DFT-r2SCAN predicts that BaCdAs₂O₇ (space group P1̄, #2) has a V/N of 15 Å³/atom.

Experimentally, Pb(SCN)Cl (Pnma) has a volume of 20.74 Å³/atom (293 K, diffraction). DFT-r2SCAN predicts that Pb(SCN)Cl (space group P1̄, #2) has a V/N of 23 Å³/atom.

optB86b-vdW predicts that TeI₂Br (space group C2/m, #12) has a V/N of 42 Å³/atom.

DFT-PBE predicts that LaIrGe (space group P-6m2) has a V/N of 23 Å³/atom.

DFT-r2SCAN predicts that Mg₆Hg₄Cd (space group Ibam, #72) has a V/N of 21 Å³/atom.

DFT-r2SCAN gives ZrAu4 (space group I4/m) a V/N of 18 Å³/atom.

DFT-r2SCAN predicts that RbAuO (space group I4/mmm, #139) has a V/N of 24 Å³/atom.

r2SCAN+rVV10 gives ordered CsTe₀.₅Se₁.₅ (space group Cm, #8) a V/N of 41 Å³/atom.

DFT-r2SCAN gives CsXeF₇ (cesium heptafluoroxenate(VI)) (space group P2₁3, #198) a V/N of 17 Å³/atom.

DFT-r2SCAN predicts that NiIrBe₃ (space group I4mm, #107) has a V/N of 10 Å³/atom.

DFT-HSE06 gives NaBiTe₂ (space group R3̄m, #166) a V/N of 33 Å³/atom.

Experiment gives CdIn2S4 (Fd-3m) a volume of 22.48 Å³/atom (diffraction). DFT-r2SCAN predicts that spinel cadmium thioindate has a V/N of 23 Å³/atom.

DFT-r2SCAN gives ScZrTc₂ (space group Fm3̄m, #225) a V/N of 17 Å³/atom.

DFT-r2SCAN predicts that LiBS4 (space group C2/c) has a V/N of 19 Å³/atom.

r2SCAN+rVV10 gives Na₅AuSb₂ (space group R3̄m, #166) a V/N of 27 Å³/atom.

Experiment gives Ga2Se3 (Cc) a volume of 24.56 Å³/atom (diffraction). DFT-r2SCAN gives Ga₂Se₃ (gallium sesquiselenide) (space group R3m, #160) a V/N of 24 Å³/atom.

DFT-r2SCAN gives Tm₃ScTe₆ (space group C2/m, #12) a V/N of 33 Å³/atom.

r2SCAN+rVV10 predicts that ThGeTe (space group Imm2) has a V/N of 27 Å³/atom.

r2SCAN+rVV10 gives LuOsC (space group P4/mmm) a V/N of 15 Å³/atom.

Measurements on FeF3 (R-3c) find a volume of 12.98 Å³/atom (diffraction). r2SCAN+U gives rhombohedral ferric fluoride a V/N of 13 Å³/atom.

HSE06+D3 gives Cd2SeBr2 (space group I-4m2) a V/N of 30 Å³/atom.

r2SCAN+rVV10 predicts that Lu₃Ir₂Si₃ (space group Cmcm, #63) has a V/N of 18 Å³/atom.

DFT-r2SCAN gives Hf₂TiCS₂ (space group R3̄m, #166) a V/N of 15 Å³/atom.

DFT-r2SCAN gives Hf2Ti2Cu3 (space group P6/mmm) a V/N of 16 Å³/atom.